Calculated properties

With DFT (r2SCAN), we obtain for rhombohedral Li₂YScCO₂ (R3m, #160) (remark: without LO-TO splitting) a highest-frequency Γ mode without LO–TO splitting of 681 cm⁻¹.

Calculations on orthorhombic YMgHf₂N₄ (Imma, #74) with r²SCAN, for the best-conducting or the mean polarisation yield an energy of the lowest-lying plasmon mode for the most conducting or the mean polarization of 1.91 eV.

Calculations on trigonal MgCd₂P₂ (P3̄m1, #164) with hybrid DFT (HSE06) yield an assured electron Fermi-surface complexity factor N_v*K* at the HSE06 level of 6.5, an assured conduction-band density of states effective mass at the HSE06 level of 0.77 mₑ, a smallest vertical energy difference, up to 5 eV, between the electron band and the next band near the conduction band edge in HSE06 of 0.90 eV and a HSE06 mean effective mass m* of the heavier charge carrier of 0.51 mₑ.

With DFT (r2SCAN), we obtain for tetragonal BeTe (P4₂/mnm, #136) a compression modulus of 54 GPa. In the lab, BeTe (zinc blende (B3), F-43m) shows a bulk modulus of 66.8 GPa (powder, 300 K).

Calculations on rhombohedral BaMg₆Si₂As₂ (R3̄m, #166) with DFT (r2SCAN) yield a cell volume per atom of 23.8 A^3/atom.

Calculations on orthorhombic NiO₂ (Pnma, #62) (temperature: 300) with Boltzmann equation in r²SCAN+U yield a Tr(κ_ph)/3 at 300 K from the phonon Boltzmann equation at the r2SCAN+U level of 78.63 W/(m·K), a lattice thermal conductivity along the least conductive direction at 300 K (r2SCAN+U) of 32.94 W/(m·K), a lattice thermal conductivity anisotropy κ_max/κ_min at 300 K (r2SCAN+U) of 4.4, a r2SCAN+U average phonon linewidth-to-frequency ratio at 300 K of 0.3 % and a coherence fraction κ_C/κ_L at 300 K (r2SCAN+U, BTE) of 0.29 %.

Calculations on ZnGa10Al2As2Se13 (Cm) with DD-r²SCANH with spin-orbit coupling yield a calculated bandgap of 1.72 eV.

With r²SCAN+rVV10, we obtain for ZrTa2S6 (C2/m) a plasma energy along the b direction of 4.73 eV, a c-axis plasma energy ħω_p of 2.84 eV and a highest Drude plasma frequency along any direction of 4.73 eV.

With hybrid DFT (HSE06), we obtain for cubic LaAc₃Al₄O₁₂ (Im3̄m, #229) a calculated energy gap including spin-orbit interaction of 5.26 eV, a mass density of 8.27 g cm⁻³ and an energy above the lowest-energy combination of other phases of 7 meV atom⁻¹.

Calculations on triclinic TlPbCuSiO₄ (P1̄, #2) (temperature: 300) with Boltzmann equation in PET-MAD, on a structure that the potential relaxed and DFT didn't yield a relative coherence contribution to the lattice thermal conductivity at 300 K (BTE, machine-learned potential) of 43.10 %, a relative weight of the four-phonon channel in the scattering of phonons that carry heat, from MLIP-based Boltzmann transport at 300 K of 17.1 %, a phonon mean free path at which the normalized cumulative κ_L reaches 0.5 (BTE with an MLFF, T = 300 K) of 7.8 nm, a lattice thermal conductivity κ_a at 300 K (Boltzmann transport, ML potential) of 0.61 W/(m·K), a κ_ph,b (300 K, MLIP + BTE) of 0.55 W/(m·K) and a lattice thermal conductivity κ_L in the c direction at 300 K from the phonon BTE with a machine learning interatomic potential of 0.42 W/(m·K).

With hybrid DFT (HSE06), we obtain for orthorhombic Cs₈NaYZr₃As₈ (P222, #16) a calculated energy gap including spin-orbit interaction of 1.21 eV.

Calculations on YTiRuO6 (Pmn21) with PBEsol+U, on the structure from r²SCAN, of the electrons alone, at long wavelengths yield a refractive index of 3.042 and a birefringence of 0.494.

Calculations on a (101)-oriented monoclinic ZnGaTiN₃ surface (P2₁, #4) with DFT (r2SCAN) yield a surface energy σ of 1.42 J m-2.

Calculations on hexagonal GdTa₇O₁₉ (P6̄c2, #188) with DFT (r2SCAN) yield a mass density of 8.60 g cm⁻³, an energy above the lowest-energy combination of other phases of -7 meV atom⁻¹ and a cohesion energy of 7.41 eV per atom.

With DFT (r2SCAN), we obtain for hexagonal KNbO₂ (P6₃/mmc, #194) a shear elastic modulus of 97 GPa and a modulus of elasticity of 241 GPa.

With Boltzmann equation in PET-MAD, on a structure that the potential relaxed and DFT didn't, we obtain for hexagonal LaCuO₂ (P6₃/mmc, #194) (temperature: 300) a mean lattice thermal conductivity κ_L at 300 K (BTE, machine learning potential) of 13.60 W/(m·K), a lattice thermal conductivity along the most conductive direction at 300 K from the Boltzmann transport equation with a machine-learned potential of 16.30 W/(m·K), a lattice contribution to the thermal conductivity at 300 K, minimized over direction (Boltzmann equation, ML interatomic potential) of 12.25 W/(m·K), a ratio of largest to smallest principal lattice thermal conductivity at 300 K from the phonon Boltzmann equation with a machine-learnt potential of 1.33, an isotropic average of κ_l at 300 K in the absence of isotopic disorder (MLFF-based Boltzmann transport calculation) of 13.67 W/(m·K) and a mode-averaged relative phonon linewidth ⟨Γ/ω⟩ (MLFF + BTE, 300 K) of 2.44 %.